O$_8$Pd$_3$Zn$_2$ (space group C2/m) / r2SCAN+U / volume 11.2 Å³/atom
N$_5$Sc$_4$Ti (space group I4/mmm) / r2SCAN+rVV10 / shear modulus 181 GPa / Young's modulus 430 GPa
Cu$_2$MgS$_4$Si (space group I$\bar{4}$2m) / HSE06 / calculated band gap 3.02 eV [experimental value: Cu2MgS4Si (Pmn21): band gap 3.2 eV (powder, UV/Vis/NIR diffuse reflectance)]
CsCrO3F (space group Cc) / HSE06, on the structure from r2SCAN, of the electrons alone, at long wavelengths / birefringence in HSE06 0.069 / refractive index in HSE06 1.576
Cu2BeSiTe4 (space group I-42m) / perturbation theory (r2SCAN) / electronic permittivity, as AMSET was given it 10.8
(021)-oriented CuKScTe$_3$ surface (space group Cmcm) / r2SCAN / surface energy 0.33 J/m2
BaMg$_4$Pd (space group Pmma) / r2SCAN / formation energy -0.31 eV/atom
CaSnSr (space group Pnma) / r2SCAN+rVV10 / lattice thermal conductivity along a at 300 K by the Boltzmann equation in r2SCAN 1.98 W/(m K) / lattice thermal conductivity along b at 300 K by the Boltzmann equation in r2SCAN 2.44 W/(m K) / lattice thermal conductivity along c at 300 K by the Boltzmann equation in r2SCAN 2.11 W/(m K) / free path beyond which half of the heat is carried at 300 K by the Boltzmann equation in r2SCAN 26.0 nm / mean lattice thermal conductivity with one isotope of each element at 300 K by the Boltzmann equation in r2SCAN 2.21 W/(m K) / share of the heat-carrying phonons' scattering that is by four-phonon collisions in r2SCAN with dispersion forces at 300 K 11 %
AlIr$_3$Y$_2$ (space group R$\bar{3}$m) / the bands' velocities (r2SCAN, with PBEsol's spin-orbit correction) / plasma energy in r2SCAN, with any correction for spin-orbit coupling 3.28 eV
O$_3$SrTc (space group Pnma) / r2SCAN / shear modulus 80 GPa / Young's modulus 210 GPa
O$_6$ScV$_2$ (space group Cm) / r2SCAN+U / free path beyond which half of the heat is carried at 300 K by the Boltzmann equation in r2SCAN+U 7.0 nm / share of the heat-carrying phonons' scattering that is by four-phonon collisions at 300 K by the Boltzmann equation in r2SCAN+U 12.4 %
AlNaP$_2$S$_6$ (space group Fdd2) / r2SCAN+rVV10 / density 2.22 g/cm³ / energy above competing phases -27 meV/atom / cohesive energy 3.82 eV/atom
MnZn$_8$ (space group I4/mmm) / r2SCAN, from the optical spectrum / plasma energy of the free electrons 4.05 eV
Ba$_3$O$_6$Se (space group C2/m), wavelength: 193 / HSE06 with independent particles, at long wavelengths / long-wave refractive index by independent particles on HSE06's bands 1.91 / long-wave birefringence by independent particles on HSE06's bands 0.011
AgCuSiTe$_4$Zn (space group I$\bar{4}$) / HSE06 / lattice thermal conductivity along a at 300 K by the Boltzmann equation in HSE06 3.03 W/(m K) / lattice thermal conductivity along b at 300 K by the Boltzmann equation in HSE06 3.03 W/(m K) / lattice thermal conductivity along c at 300 K by the Boltzmann equation in HSE06 2.29 W/(m K) / free path beyond which half of the heat is carried at 300 K by the Boltzmann equation in HSE06 78.5 nm / mean lattice thermal conductivity with one isotope of each element at 300 K by the Boltzmann equation in HSE06 2.84 W/(m K) / share of the heat-carrying phonons' scattering that is by four-phonon collisions at 300 K by the Boltzmann equation in HSE06 15.2 %
InMg$_2$N$_4$Sb (space group Pc), temperature: 300 / r2SCAN / lattice thermal conductivity in its best direction at 300 K by the Boltzmann equation in r2SCAN 41.88 W/(m K) / mean lattice thermal conductivity with one isotope of each element at 300 K by the Boltzmann equation in r2SCAN 39.16 W/(m K) / share of the heat-carrying phonons' scattering that is by four-phonon collisions at 300 K by the Boltzmann equation in r2SCAN 3.2 % / free path beyond which half of the heat is carried at 300 K by the Boltzmann equation in r2SCAN 335.6 nm / lattice thermal conductivity along a at 300 K by the Boltzmann equation in r2SCAN 36.14 W/(m K) / lattice thermal conductivity along b at 300 K by the Boltzmann equation in r2SCAN 37.39 W/(m K)
SrMgAg2 (space group P63/mmc) / r2SCAN / volume 26.1 Å³/atom
C$_6$Ta$_5$Ti (space group C2/m) / r2SCAN, from the optical spectrum / plasma energy of the free electrons 7.20 eV
(112)-oriented Dy$_2$Hg$_3$ surface (space group I4/mmm) / r2SCAN / work function 3.53 eV
CaF$_6$Zn$_2$ (space group P$\bar{3}$1m) / r2SCAN / shear modulus 32 GPa / Young's modulus 84 GPa
β-B$_2$HfO$_5$ / Boltzmann equation in r2SCAN / share of the lattice thermal conductivity that is tunnelling between modes at 300 K by the Boltzmann equation in r2SCAN 3.54 % / ratio of the best direction's lattice thermal conductivity to the worst's at 300 K by the Boltzmann equation in r2SCAN 1.29 / lattice thermal conductivity in r2SCAN at 300 K in the worst direction 11.8 W/(m K) / mean width of the phonons, as a share of their frequency, at 300 K by the Boltzmann equation in r2SCAN 0.88 % / mean lattice thermal conductivity at 300 K by the Boltzmann equation in r2SCAN 12.94 W/(m K)
Ge$_2$LaNi$_3$ (space group P6$_3$/mmc) / r2SCAN / root-mean-square Fermi velocity 4.88 10⁵ m/s / plasma frequency along a 5.03 eV / plasma frequency along b 5.03 eV / plasma frequency along c 3.77 eV
FeW (space group Pm$\bar{3}$m) / r2SCAN / ratio of the second-greatest to the greatest of the three principal plasma energies 1 / share of sunlight that a flat surface absorbs 38 % / transmittance of daylight through a film 10 nm thick 25 % / plasmonic quality −ε1/ε2 at 633 nm 0.00 / reflectance at 633 nm 52 % / contrast of the reflectance between polarisations at 633 nm 0 points
Ba$_{10}$O$_3$Sb$_4$ (space group I4/mmm) / the Boltzmann equation for a metal (on r2SCAN's electron-phonon coupling, with PBEsol's spin-orbit correction) / mean free path of electrons at 300 K in r2SCAN, with any correction for spin-orbit coupling 4.1 nm / phonon-limited resistivity at 300 K 113.49 μΩ cm / resistivity at 300 K of a square wire 8 nm wide in r2SCAN, with any correction for spin-orbit coupling 110.4 μΩ cm / Drude lifetime of the electrons at 300 K in r2SCAN, with any correction for spin-orbit coupling 10.2 fs / ratio of the highest to the lowest resistivity by direction in r2SCAN, with any correction for spin-orbit coupling 5.64 / phonon-limited resistivity at 300 K along the best direction in r2SCAN, with any correction for spin-orbit coupling 82.36 μΩ cm